## SiZrTi2O8 (P422)
PBEsol results
volume: 9.5 Å³/atom

## rutile (TiO2)
PBEsol results
volume: 10.4 Å³/atom
experiment: volume 10.40 Å³/atom (diffraction)

## Cs2LiMnH6 (P-3m1)
PET-OMat-S (machine-learned potential) results
volume: 16.7 Å³/atom

## Pd2PtGa2 intermetallic (C2)
PBEsol results
volume: 15.2 Å³/atom

## Ca2ZrTaO6 (Fm-3m)
HSEsol+SOC results
volume: 13.0 Å³/atom

## V4SeTe7 (P3m1)
r2SCAN+rVV10 results
volume: 25.5 Å³/atom

## Rb2CuNiF6 (Fm-3m)
r2SCAN results
volume: 13.5 Å³/atom

## C6H5NS3 (P21/m), external pressure of 1 GPa
rVV10 results
volume: 12.0 Å³/atom

## moganite (SiO2) (C2/c), +3% uniaxial strain along [100]
BKS (force field) results
volume: 12.3 Å³/atom
experiment: unstrained SiO2 (C2/c): volume 12.67 Å³/atom (298 K, diffraction)

## AgMg2O6I (R3), ordered R3 structure with 100% unlike-atom pairs
PBEsol results
volume: 11.7 Å³/atom

## NbNi intermetallic (Pmma), under uniaxial strain of -1.2% in the [001] direction
r2SCAN results
volume: 14.0 Å³/atom

## SrScSb (strontium scandium antimonide) (I4/mmm)
r2SCAN results
volume: 30.4 Å³/atom

## HfTi3Se8 (hafnium titanium selenide) (C2/m), -0.75% equibiaxial strain in (001)
PET-MAD-S 1.6 (machine-learned potential) results
volume: 22.6 Å³/atom

## HfTiV2N4 (hafnium titanium vanadium nitride) (Pmm2), under uniaxial strain of +1.6% in the [001] direction
PBEsol results
volume: 9.6 Å³/atom

## SrCuIn3 intermetallic (I4mm)
r2SCAN results
volume: 24.9 Å³/atom

## TiLa2N2Te2 (I4/mmm)
SCAN+rVV10 results
volume: 21.3 Å³/atom

## AgSbH6 (I4/mmm)
r2SCAN results
volume: 12.8 Å³/atom

## Pu2Pt2Ga intermetallic (P4/mbm)
HSE06 results
remark: not the ground state
volume: 22.2 Å³/atom

## LiNa2PSe4 (I-4)
PET-OMat-S (machine-learned potential) results
volume: 25.4 Å³/atom

## AlInPAs (P3m1), under uniaxial strain of -1.5% in the [1-100] direction
HSE06 results
volume: 24.0 Å³/atom

## VCu3 intermetallic (Pm-3m)
MACE-MPA-0 (machine-learned potential) results
volume: 12.8 Å³/atom

## MoVSe3Te (Cm)
r2SCAN+D3(BJ) results
volume: 21.2 Å³/atom

## HfTi4W5 (P4/mmm)
LDA results
volume: 15.6 Å³/atom

## FeNi2Ga (P4/mmm), at 2.5 GPa
SevenNet-l3i5 (machine-learned potential) results
volume: 11.7 Å³/atom